{"compound": "ordered Al0.5Ga0.5N", "space_group": "P3m1", "system": "P3m1-type order, 50% pairs of dissimilar atoms", "method": "r²SCAN+D3(BJ)", "theoretical band gap [eV]": 3.38}
{"compound": "AlMo8NiTa2", "space_group": "P-1", "method": "HISS+SOC", "theoretical band gap [eV]": 0.00}
{"compound": "ordered Sc0.6Ga0.4N", "space_group": "I-4m2", "system": "(001) in-plane biaxial strain of -3.6%", "method": "DFT-PBEsol", "theoretical band gap [eV]": 1.67}
{"compound": "CFeY2", "space_group": "Immm", "system": "(001) in-plane biaxial strain of +1%", "method": "DFT-PBEsol", "theoretical band gap [eV]": 0.00}
{"compound": "ordered ScHf0.5Zr1.5Zn3", "space_group": "I4mm", "system": "ε_biax = +2% in the (001) plane, all other strains zero", "method": "HISS", "theoretical band gap [eV]": 0.00}
{"compound": "GeSe2", "space_group": "I-42d", "system": "P = 2 GPa", "method": "PBEsol+D3(BJ)-ATM", "remark": "doubtful: it relaxed to a cell whose proportions differ from the given one's by over 8%", "theoretical band gap [eV]": 0.57, "lab value": "GeSe2 (amorphous) at ambient pressure: optical gap 2.2 eV (optical absorption)"}
{"compound": "tetragonal Ge3Nb5", "system": "(100) in-plane biaxial strain of +1%", "method": "optB86b-vdW", "theoretical band gap [eV]": 0.00, "lab value": "unstrained Ge3Nb5 (I4/mcm): band gap 0 eV (a metal, no gap)"}
{"compound": "AlF6K3", "space_group": "I4/mmm", "method": "evGW0@PBEsol", "theoretical band gap [eV]": 10.06}
{"compound": "BaRh3Zn2", "space_group": "P6/mmm", "method": "OFR2", "theoretical band gap [eV]": 0.00}
{"compound": "Cu2ZnGeTe4", "space_group": "I-42m", "system": "-0.5% biaxial strain in the (110) plane", "method": "DFT-HSE06", "theoretical band gap [eV]": 0.34}
{"compound": "Cu2Se3", "space_group": "Immm", "method": "HSE03+SOC", "theoretical band gap [eV]": 0.00}
{"compound": "MgCdHg2S4", "space_group": "Pmm2", "system": "on the lattice of MgCdHg2Se4", "method": "SCAN+rVV10", "theoretical band gap [eV]": 0.68}
{"compound": "AlLuSe4Zn", "space_group": "I-4", "method": "DFT-HSE06", "theoretical band gap [eV]": 3.38}
{"compound": "As5Ga3Sb2", "space_group": "Imm2", "method": "SG4", "theoretical band gap [eV]": 0.31}
{"compound": "I", "space_group": "I4/mmm", "system": "at 2 GPa", "method": "DFT-r2SCAN", "theoretical band gap [eV]": 0.00, "lab value": "I (Cmce) at ambient pressure: band gap 1.3 eV"}
{"compound": "CuNiS3Sb", "space_group": "P212121", "system": "ε_biax = +1% in the (001) plane, all other strains zero", "method": "DFT-r2SCAN", "theoretical band gap [eV]": 0.49}
{"compound": "TiBrI2", "space_group": "Ama2", "system": "+3% uniaxial strain along [010]", "method": "r²SCAN+D3(BJ)", "theoretical band gap [eV]": 0.00}
{"compound": "Y2NiZn", "space_group": "P4/mmm", "method": "HISS", "theoretical band gap [eV]": 0.00}
{"compound": "Pb2Sn2SeS3", "space_group": "Cmmm", "system": "+1% uniaxial strain along [001]", "method": "HISS", "theoretical band gap [eV]": 0.00}
{"compound": "CdCsF6NiRb", "space_group": "F-43m", "system": "FM ordering", "method": "HISS", "theoretical band gap [eV]": 6.60}
{"compound": "ordered Ga2SiTe0.5Se0.5", "space_group": "I-4", "method": "WC", "theoretical band gap [eV]": 0.61}
{"compound": "ordered TaRuSi0.5Ge0.5", "space_group": "Pm", "method": "DFT-HSE06", "theoretical band gap [eV]": 0.00}
{"compound": "L12 AlPt3", "system": "ε_biax = +1.6% in the (110) plane, all other strains zero", "method": "DFT-HSE06", "theoretical band gap [eV]": 0.00}
{"compound": "CoIn6La", "space_group": "P4/mmm", "method": "DFT-r2SCAN", "theoretical band gap [eV]": 0.00}